Formula & Symmetry & Case & Theory & Result & lab value \\
\hline
Pt3NiGeSi3 & Pm & - & LDA+SOC & calculated VBM–CBM gap 0.00 eV & - \\
Hf3Nb2Cr3N8 & Pm & (100)-plane biaxial strain: +1.5% & GGA-PBEsol & length of lattice vector a 5.383 angstrom; b 3.138 angstrom; lattice constant c 9.949 angstrom; density 9.948 g cm⁻³; average nearest-neighbor distance ⟨dNN⟩ 2.117 angstrom; shortest Cr–X distance (X in the first shell) 2.051 angstrom & - \\
Ga3AlN4 & P3m1 & - & GGA-PBEsol & density 5.440 g cm⁻³; average nearest-neighbor distance ⟨dNN⟩ 1.925 angstrom; length of lattice vector a 3.165 angstrom; lattice constant c 10.28 angstrom; average Ga-site bond length (4 nearest neighbors) 1.943 angstrom & - \\
CdZnSSe & Cm & (010)-plane biaxial strain: -1.5% & GGA-PBE & calculated direct band gap 1.129 eV & Cd0.5Zn0.5S0.5Se0.5 (wurtzite, P63mc): band gap 2.43 eV (film, 300 K, optical transmission) \\